Calculated properties

With r2SCAN-L, we obtain for AlZn2CaSi (Imm2) a V/N of 18.1 Å^3/atom. Calculations on Ga2SiS (I-42d) (-1% uniaxial strain along [100]) with PET-OMat-S (machine-learned potential) yield a V/N of 22.2 Å^3/atom. Calculations on ScNi2Ga2 (I4/mmm) with SevenNet-0 (machine-learned potential) yield a V/N of 15.3 Å^3/atom. Calculations on Ba2MgIn3 (Cm) (at 1.5 GPa) with HSE06 yield a V/N of 31.7 Å^3/atom. Calculations on InAlPAs (P2221) with LDA yield a V/N of 23.4 Å^3/atom. Calculations on GaW6Ti (Amm2) with optB88-vdW yield a V/N of 15.9 Å^3/atom. As measured, SnCoCu2S4 (I-42m) has a volume of 19.63 Å³/atom (diffraction). Calculations on SnCoCu2S4 (I-42m) with HSE06 (remark: not the ground state) yield a V/N of 20.0 Å^3/atom. Calculations on PbHf3O8 (Immm) (-3% biaxial strain in the (001) plane) with PBEsol yield a V/N of 12.3 Å^3/atom. With SG4, we obtain for BaSb (C2/m) a V/N of 38.0 Å^3/atom. Calculations on InGa3AsBi3 (Amm2) with HSE06 yield a V/N of 31.0 Å^3/atom. Calculations on SrAg2GaSn (C2) with r2SCAN yield a V/N of 23.5 Å^3/atom. With PET-OMat-S (machine-learned potential), we obtain for Cd3SSe2 (I-4m2) a V/N of 28.6 Å^3/atom. Calculations on NiNbTa (Ima2) with SevenNet-0 (machine-learned potential) yield a V/N of 15.8 Å^3/atom. Calculations on Ga2Al2N3As (P3m1) (+2% biaxial strain in the (0001) plane) with rMS-RPBEl yield a V/N of 13.8 Å^3/atom. Calculations on NiIrGe (P4/nmm) with PBEsol yield a V/N of 13.0 Å^3/atom. In the lab, AlSb (F-43m) shows a volume of 28.86 Å³/atom (diffraction). Calculations on B3 AlSb with PBEsol yield a V/N of 29.3 Å^3/atom. With PET-OMAD-S (machine-learned potential), we obtain for pyroxene-type GaBiO3 (+1.5% biaxial strain in the (010) plane) a V/N of 14.1 Å^3/atom. With r2SCAN+SOC, we obtain for NbWSiC3 (P3m1) (+0.8% biaxial strain in the (10-10) plane) a V/N of 12.5 Å^3/atom. With r2SCAN+SOC, we obtain for GaInTe (P3m1) (+1% uniaxial strain along [0001]) a V/N of 27.5 Å^3/atom. When unstrained S (Fddd) is measured, the volume is 25.76 Å³/atom (298 K, diffraction). With rVV10, we obtain for S (P3_221) (-0.75% uniaxial strain along [0001]) (remark: doubtful: it relaxed to a cell whose proportions differ from the given one's by over 8%) a V/N of 23.8 Å^3/atom. With GFN1-xTB (tight binding), we obtain for TiSi3C4 (Amm2) (-1% biaxial strain in the (001) plane) a V/N of 11.2 Å^3/atom. Calculations on Ga2Al3P4As (Imm2) (-2.4% biaxial strain in the (010) plane) with GFN1-xTB (tight binding) yield a V/N of 21.2 Å^3/atom. With PBEsol, we obtain for BaCa2S3 (Immm) a V/N of 26.5 Å^3/atom. With PBEsol, we obtain for Ga3Ca (Pm-3m) a V/N of 19.3 Å^3/atom.